First-principles data

InBr₃ in #12 by vdW-DF2 → volume 34.7 Å³ per atom; vs experimental value: volume 30.33 Å³/atom (diffraction)
In₄Se₃ in #58 by optB88-vdW → lattice constant a 12.505 Å, lattice constant b 15.501 Å, lattice constant c 4.166 Å; vs experimental value: a = 12.308 Å (single crystal, single-crystal X-ray diffraction, on the paper's own axes)
V₂ZnBa₂O₈ in #14 by PBE → formation energy -2.61 eV per atom
Ag2MoI4O14 in C2/c by HSEsol → formation energy -0.56 eV per atom
orthorhombic ZrCaO₃ by r²SCAN → formation energy -3.60 eV per atom; vs experimental value: formation enthalpy -1776 kJ/mol (powder, 298.15 K, hydrofluoric acid solution calorimetry)
geikielite (MgTiO3) in R-3 by PET-OMAD, harmonic, on a structure that the potential relaxed and DFT didn't (remark: without LO-TO splitting) → highest zone-center phonon 695 cm⁻¹; vs experimental value: highest zone-centre phonon 714 cm⁻¹ (powder, 293 K, Raman spectroscopy)
3R-ZrCl₂ by BEEF-vdW → volume 23.0 Å³ per atom; vs experimental value: volume 21.33 Å³/atom (diffraction)
fluorite-type LuH₂ by revPBE → lattice constant a 5.053 Å; vs experimental value: a = 5.036 Å (face-centred cubic (fluorite type), powder, X-ray diffraction refinement)
SrMn2As2 in P-3m1 by rVV10 → spin moment of Mn 3.47 μB; vs experimental value: ordered moment 3.6 μB (trigonal CaAl2Si2-type, for Mn, neutron diffraction)
RbH₃Se₂O₆ in #19, with r2SCAN cell and atomic positions by G0W0 from r²SCAN, plus r²SCAN's shift by spin-orbit coupling → computed least direct gap 7.23 eV; vs experimental value: optical gap 4.84 eV (single crystal, 293 K, optical absorption edge)
InTe in Fm-3m by r²SCAN+rVV10 → volume 29.6 Å³ per atom; vs experimental value: volume 29.22 Å³/atom (diffraction)
NaB₃O₅ in #14 by PBE → lattice constant a 9.224 Å, lattice constant b 11.126 Å, lattice constant c 12.223 Å, cell angle β 91.10 degrees